Calculated properties

As measured, AlAs (F-43m) has an electronic permittivity of 8.16 and a refractive index of 3.1 (zincblende, 300 K). According to DFT (PBEsol), zinc-blende aluminum arsenide has a one-third of the trace of the high-frequency dielectric tensor of 9.565, an isotropically averaged refractive index n(λ → ∞) of 3.093 and a birefringence (n_e − n_o) of 0.000.